Simulation summary

When monoclinic RbFe2Br6 (rubidium iron bromide) (No. 5) is calculated with r2SCAN+U+rVV10, the Neel temperature is 34 K, the mean field temperature is 87 K, the Curie Weiss temperature is -91 K, the magnon bandwidth is 10 meV, the fastest magnon speed is 4.5 km/s and the slowest magnon speed is 1.7 km/s.
When Sr5InSe6 (C2/m) is calculated with r2SCAN+rVV10, the electron density of states mass is 5.2 m_e, the effective density of conduction states at 300 K is 3e+20 per cm³, the distance to the next conduction band of its spin is 1.13 eV, the hole mass is 5.0 m_e, the hole density of states mass is 9.0 m_e and the effective density of valence states at 300 K is 6.8e+20 per cm³.
When antiperovskite Ce3AlN is calculated with DFT-r2SCAN, the electrons per atom (filled shells, Ce 5d) is 2.0, the band centre from the Fermi level (filled shells, Ce 5d) is -1.89 eV, the electrons per atom (filled shells, Ce 4f) is 1.1, the band centre from the Fermi level (filled shells, Ce 4f) is -0.67 eV, the electrons per atom (filled shells, Al 3p) is 2.1 and the band centre from the Fermi level (filled shells, Al 3p) is -1.30 eV.
We ran DFT-r2SCAN on Ba2HfZrN4 (P4mm) and found that its energy above hull is 0.0 meV/atom, its cohesive energy is 5.97 eV/atom, its density is 6.89 g/cm³ and its formation energy with spin-orbit coupling is -1.555 eV/atom.
When tetragonal Ra2UTiO6 (radium uranium titanium oxide) (No. 139) is calculated with DFT-HSE06, the calculated least direct gap is 2.29 eV.
When tetragonal intermetallic ScNb2Ga2 (No. 127) is calculated with DFT-r2SCAN, the magnetisation is 0.10 T and the spin polarisation at Fermi level is 8 %.
When rhombohedral SrAg2SnBr6 (strontium silver tin bromide) (No. 148) is calculated with r2SCAN+rVV10, the nearest neighbours (Ag–Br) is 2.85 Å, the nearest neighbours (Sn–Br) is 2.96 Å and the nearest neighbours (Sr–Br) is 3.04 Å.
When hexagonal YbRh6P4 (ytterbium rhodium phosphide) (No. 174) is calculated with DFT-r2SCAN, the states at the Fermi level per eV per atom of its element (Yb 5d) is 0.22, the states at the Fermi level per eV per atom of its element (Yb 4f) is 3.91, the states at the Fermi level per eV per atom of its element (Rh 4d) is 0.56 and the states at the Fermi level per eV per atom of its element (P 3p) is 0.23.
In experiments on C4H10CuIN2 (C2/m), the volume is 10.12 Å³/atom (150 K, diffraction). When C4H10CuIN2 (C2/m) is calculated with r2SCAN+rVV10, the volume is 10 Å³ per atom.
We ran r2SCAN+rVV10 on Cu2PtBr5 (P1) and found that its net moment is 0.0 μB per atom.
When tetragonal Mg30CoTiO32 (magnesium cobalt titanium oxide) (No. 123) is calculated with r2SCAN+U, the mean Bader basin volume (Mg) is 4.5 Å³, the mean Bader basin volume (Co) is 10.9 Å³, the mean Bader basin volume (Ti) is 7.9 Å³ and the mean Bader basin volume (O) is 13.9 Å³.
We ran DFT-r2SCAN on V5Ir (Cmmm) and found that its nearest neighbours (V–V) is 2.52 Å and its nearest neighbours (V–Ir) is 2.60 Å.
We ran DFT-HSE06 on tetragonal AcMn2PaO8 (actinium manganese protactinium oxide) (No. 82) and found that its sizes of the largest moments within atomic spheres (Mn) is 3.24 μB.
When NaScPo2 (R-3m) is calculated with r2SCAN+rVV10, the electron mass (in the ab plane) is 0.56 m_e and the electron mass (along c) is 1.2 m_e.
We ran DFT-r2SCAN on hexagonal intermetallic Hf2Zr2Al3 (No. 191) and found that its energy of formation is -0.5 eV per atom.
We ran r2SCAN+U on trigonal BiNiNpO6 (bismuth nickel neptunium oxide) (No. 163) and found that its mean spins with what they induce (Ni) is 2 μB.
When LaCoSn5 (P4/mmm) is calculated with DFT-r2SCAN, the elastic constant (C11) is 99.4 GPa, the elastic constant (C12) is 52.3 GPa, the elastic constant (C13) is 39.0 GPa, the elastic constant (C33) is 108 GPa, the elastic constant (C44) is 26.0 GPa and the elastic constant (C66) is 50.0 GPa.
We ran DFT-r2SCAN on VNiRhIr (Pmmm) and found that its reflectance (450 nm) is 69 %, its reflectance (550 nm) is 71 %, its reflectance (633 nm) is 71 % and its reflectance (650 nm) is 71 %.
When orthorhombic AgMgSnSe4 (silver magnesium tin selenide) (No. 74) is calculated with r2SCAN+rVV10, the mean Bader basin volume (Ag) is 20.5 Å³, the mean Bader basin volume (Mg) is 5.9 Å³, the mean Bader basin volume (Sn) is 17.3 Å³ and the mean Bader basin volume (Se) is 30.7 Å³.
We ran DFT-r2SCAN on Fe2Rh9Ir (P4/mmm) and found that its largest spin moment within a sphere is 3.39 μB.
When monoclinic Cs2CaCd2Se4 (cesium calcium cadmium selenide) (No. 12) is calculated with r2SCAN+rVV10, the hole mass (at 15° from c) is 0.46 m_e, the hole mass (at 15° from the normal to the bc plane) is 1.8 m_e and the hole mass (along b) is 3.7 m_e.
When tetragonal WCrMn2Fe2Al2 (No. 115) is calculated with DFT-r2SCAN, the field gradient Vzz (W) is -0.31 ×10²¹ V/m², the field gradient's asymmetry (W) is 0.00, the field gradient Vzz (Cr) is 2.03 ×10²¹ V/m², the field gradient's asymmetry (Cr) is 0.00, the quadrupole coupling size (Cr) is 7.37 MHz and the highest NQR line (Cr) is 3.68 MHz.
When orthorhombic intermetallic Ti2V3Al3 (No. 47) is calculated with DFT-r2SCAN, the volume is 15 Å³ per atom.
When orthorhombic C4H8Cl4O2Te (No. 63) is calculated with r2SCAN+rVV10 shifted to the HSE06 gap, the refractive index at long wavelengths is 1.88, the electronic permittivity is 3.53, the refractive index at 589 nm is 1.94, the birefringence at long wavelengths is 0.192, the birefringence at 589 nm is 0.216 and the Abbe number is 18.
We ran r2SCAN+U on monoclinic LiTl3V2Cl9 (lithium thallium vanadium chloride) (No. 12) and found that its largest spin moment within a sphere is 2.12 μB.
When triclinic Zn3Sb2(NH3)12S8·2NH3 (No. 2) is calculated with r2SCAN+rVV10, the elastic constant (C45) is 0.1 GPa, the elastic constant (C46) is -0.4 GPa and the elastic constant (C56) is 0.6 GPa.
We ran DFT-r2SCAN on tetragonal intermetallic Y2AuZn (No. 123) and found that its volume is 23 Å³ per atom.
We ran r2SCAN+rVV10 on trigonal intermetallic Li2Sr3Mg2Bi4 (No. 164) and found that its volume is 30 Å³ per atom.
When tetragonal intermetallic Ta3Nb4 (No. 139) is calculated with DFT-r2SCAN, the nearest neighbours (Nb–Nb) is 2.85 Å and the nearest neighbours (Ta–Nb) is 2.86 Å.
When Heusler Co2VAl is calculated with DFT-r2SCAN, the elastic constant (C11) is 322 GPa, the elastic constant (C12) is 148 GPa and the elastic constant (C44) is 154 GPa.
We ran r2SCAN+rVV10 on orthorhombic HfNAt (No. 59) and found that its hole mass (along a) is 0.13 m_e, its hole mass (along c) is 1.3 m_e and its hole mass (along b) is 2.7 m_e.
We ran DFT-HSE06 on monoclinic RbBiGeO4 (No. 11) and found that its calculated band gap is 4.5 eV.